crystal, symmetry, case, experiment, functional, remark, result
chalcopyrite CdGeP2, -, "(110) slab, 4.0 Å film", -, revPBE, doubtful: it includes the strain energy of another functional's geometry, surface energy 0.42 J/m²
Pb5S2Se3, No. 12, "(110) slab, 4.1 Å film", -, DFT (PBE), -, electron affinity 3.79 eV
Bi4Sb2Te9, No. 12, -, -, PBE+D3(BJ), doubtful: the gap is so narrow that the bands may be crossed or inverted, theoretical smallest direct gap 0.122 eV
SrCu2Sb2, No. 129, "(100) slab, 9.2 Å film", "bulk SrCu2Sb2 (P4/nmm): band gap = 0 eV (a metal, no gap)", DFT (r2SCAN), -, theoretical band gap 0.00 eV